Simulation summary

r²SCAN+rVV10 run on CsRb2Au3As2 (No. 166) finished: lowest Γ-point optical vibrational wavenumber = 45 cm^-1, highest optical phonon frequency for q → 0 including the nonanalytic term = 231 cm^-1
r²SCAN run on ZnSe (Fm-3m) finished: enthalpy of formation = -0.53 eV/atom [experiment: ZnSe (F-43m): formation enthalpy = -163 kJ/mol, or -0.8447 eV/atom (298 K)]
r²SCAN run on Cu2SeS (P-4m2) finished: density = 5.31 g/cm3, formation energy ΔE_cp relative to the most competing phases = 13 meV atom⁻¹, cohesive energy = 3.56 eV/atom, density of states at the Fermi level = 0.82 per eV per atom
Boltzmann equation in r²SCAN run on BiTaO4 (Pnna), temperature: 300 finished: Tr(κ_L)/3 (r2SCAN, T = 300 K) = 3.29 W m-1 K-1, minimum over directions of the lattice thermal conductivity κ_l at 300 K from r2SCAN Boltzmann transport = 2.91 W m-1 K-1, κ_ph anisotropy ratio (max/min, 300 K, r2SCAN-BTE) = 1.35, mode-averaged phonon linewidth normalized by frequency at 300 K with the r2SCAN meta-GGA = 2.8 %, wave-like tunneling fraction of the lattice thermal conductivity at 300 K from the Boltzmann transport equation with r2SCAN = 18 %
r²SCAN run on MgGa2 (No. 65) finished: density = 5.02 g/cm3, cohesive energy = 2.53 eV/atom, density of states at the Fermi level = 0.328 per eV per atom
HSE06 run on NH3 (P63/mmc) finished: calculated smallest valence-to-conduction band separation at the same k-point = 4.23 eV
PBEsol run on ordered CuTe0.5Se0.5 (No. 99) finished: average volume per atom = 19.7 Å³ per atom
HSE06 run on PbO (No. 129) finished: calculated smallest valence-to-conduction band separation at the same k-point = 2.82 eV, calculated energy gap including spin-orbit interaction = 2.54 eV, density = 8.32 g/cm3, formation energy ΔE_cp relative to the most competing phases = -172 meV atom⁻¹ [experiment: smallest direct gap = 2.84 eV (300 K, optical absorption), band gap = 1.96 eV (α, direct), density = 9.36 g/cm³ (litharge)]
PBEsol run on PtZnSi (No. 216), compare: structure finished: V_0 (PBEsol) = 16.14 Å³ per atom, PBEsol formation enthalpy ΔH_f at 0 K = -0.443 eV/atom
r²SCAN run on PrMgPdZn3 (No. 160) finished: average volume per atom = 18.2 Å³ per atom
r²SCAN+rVV10 run on Ba2N3 (No. 2) finished: density = 4.61 g/cm3, cohesive energy = 4.47 eV/atom
r²SCAN run on Na2Pd3AgIn2 (No. 115) finished: compression modulus = 82 GPa
r²SCAN+rVV10 run on LiLu3SiS7 (P63) finished: enthalpy of formation = -1.85 eV/atom
r²SCAN+rVV10 run on K2(OH)Br (No. 11) finished: average volume per atom = 22.2 Å³ per atom
r²SCAN, for the best-conducting or the mean polarisation run on Ca3Au4 (No. 148) (remark: above a zero of ε1 at 3.85 eV that is too damped to count) finished: first plasmon energy E_p (best-conducting or mean polarisation) = 10.92 eV
r²SCAN run on Tc2Os (No. 194) finished: density = 15.13 g/cm3, formation energy ΔE_cp relative to the most competing phases = 21 meV atom⁻¹, cohesive energy = 6.93 eV/atom, density of states at the Fermi level = 0.83 per eV per atom
linear response in PBEsol run on Pb4AsSe3 (R-3m) finished: λ_ep = 0.81
r²SCAN run on Ga2UO6 (P-31m) finished: average volume per atom = 11.2 Å³ per atom
r²SCAN run on RaB2S4 (No. 97) finished: magnetization M = 0.00 μB/atom
r²SCAN run on CaMg2Rh (No. 63) finished: density = 3.58 g/cm3, formation energy ΔE_cp relative to the most competing phases = 15 meV atom⁻¹, cohesive energy = 3.11 eV/atom, density of states at the Fermi level = 0.42 per eV per atom
an independent-particle absorption spectrum (r²SCAN, shifted to HSE06's gap) run on ZnAl2Se4 (No. 25), gap: HSE06, wavelength: 589, thickness: 500 finished: calculated absorption onset offset E_onset − E_g = 0.95 eV, n(589 nm) = 2.53, refractive-index anisotropy at 589 nm = 0.028
r²SCAN run on Mn2PtZn (No. 139) finished: enthalpy of formation = -0.47 eV/atom
HSE06 run on TlYGe2O7 (No. 5) finished: magnetization M = 0.00 μB/atom
r²SCAN+rVV10 run on Pb3O2(SeO4) (No. 11) finished: enthalpy of formation = -1.18 eV/atom